Yb2Ni12P7 (P-6): theory against experiment

Lattice constant c. Calculations give 3.603 Å with r2SCAN+D3, 3.629 Å with r2SCAN, 3.614 Å with r2SCAN+rVV10, 3.733 Å with PBE+U, 3.623 Å with HSE06, 3.659 Å with PBE, 3.567 Å with LDA, 3.598 Å with PBE+D3, 3.614 Å with r2SCANh, 3.614 Å with PBE0, 3.584 Å with HSEsol, 3.6 Å with PBEsol, 3.553 Å with HSE06+D3 and 3.704 Å with B3LYP. In the lab it is 3.658 Å (diffraction).

Band gap. Calculations give 0.00 eV with r2SCAN. Measurements give 0 eV (Zr2Fe12P7 type, a metal, no gap).

Lattice constant a. Calculations give 9.22 Å with BLYP, 8.959 Å with PBE+D3, 8.937 Å with r2SCAN+D3, 9.064 Å with PBE, 8.911 Å with revPBE+D3, 9.128 Å with B3LYP, 8.908 Å with HSEsol, 8.86 Å with LDA, 8.985 Å with r2SCAN, 8.944 Å with PBEsol, 9.13 Å with rVV10, 8.99 Å with PBE0, 8.992 Å with HSE06 and 9.117 Å with revPBE. Measurements give 9.051 Å (diffraction).